Simulation summary

[GGA-PBE] beta-tin(110) [I4₁/amd, No. 141], 4.1 Å slab: workfunction = 4.4 eV; vs expt.: Sn (I41/amd): work function = 4.42 eV
[r²SCAN] Cs2 I6 Pd1(100) [I4/mmm, No. 139], 17.7 Å slab: specific surface energy = 0.1 J/m^2
[r²SCAN] In3Ga3Al2N8 [Cm], Hg substituting for Al (site 1 of 2), 1 in 4: net spin magnetic moment per cell = 1 Bohr magnetons, maximum atom-resolved spin moment = 0.237 Bohr magnetons
[PBE+D3] Ga2Al4AsPSb4 [P3m1] (remark: doubtful: it includes the strain energy of another functional's geometry): mixing enthalpy with respect to P3m1 GaAl₂PSb₂ and P3m1 GaAl₂AsSb₂ = -0.623 meV per atom
[rev-vdW-DF2] Bi1 Ge1 Sb1 Te4 [R3m, No. 160], atomically thin sheet, 1L: ionisation energy = 5.3 eV
[revPBE] B31 nickel monosilicide(001), 11.2 Å slab: workfunction = 4.2 eV; vs expt.: NiSi (Pnma): work function = 4.84 eV
[GGA-PBEsol] Pd3 Rb2 Se4(010) [Fddd, No. 70], 11.1 Å slab: workfunction = 4.2 eV
[r²SCAN] MnFeCo2 [P4mm]: electronic density of states near the Fermi level (within about 0.2 eV) = 0.735 states/eV per atom, average Fermi velocity = 3.296 10⁵ m/s, spin polarisation in the vicinity of the Fermi level = -32.71 %, maximum atom-resolved spin moment = 2.970 Bohr magnetons
[DFT-LDA] arsenolamprite (arsenic), atomically thin sheet, 1L: ionisation energy = 4.4 eV
[DFT-LDA] C1 Cr1 N1 Ti1(110) [P4/mmm, No. 123], 8.3 Å slab (remark: doubtful): specific surface energy = 1.4 J/m^2
[DFT-LDA] Al1 Cu1 Ti1(112̄0) [P3m1, No. 156], 5.6 Å slab: calculated band gap = 0.0 eV
[HSE03] In1 Sb1 Se1 Te2 [R3m, No. 160], atomically thin sheet, 2-layer slab: calculated minimum direct band gap = 0.499 eV
[r2SCAN+D3(BJ)-ATM] Hf3 S9 Se1 Zr2 [Cm, No. 8]: calculated minimum direct band gap = 1.220 eV
[TPSS] Cr4MnVO8 [F-43m] (remark: not the ground state; doubtful): electronic density of states near the Fermi level (within about 0.4 eV) = 0.352 states/eV per atom, spin polarisation in the vicinity of the Fermi level = 62.75 %
[PET-MAD-S 1.6 (machine-learned potential)] L12 yttrium trialuminide, Al-site Zn, on 1 of 24 sublattice sites: substitutional energy = 0.1 eV
[PET-MAD-S 1.6 (machine-learned potential)] Ge3 N8 Si1 Sn2 [C2, No. 5]: volume = 12 Å^3/atom